Calculated properties

Task: estimate the rev-vdW-DF2 result for As3 B2 In1 in Fmm2.
Answer: average volume per atom 21.2 A^3/atom

Task: estimate the PBE result for V3S4 in P63/m (+1.6% uniaxial strain along [11-20]).
Answer: average volume per atom 16.7 A^3/atom
As measured, unstrained V3S4 (P63/m) has a volume of 16.91 Å³/atom (170 K, diffraction).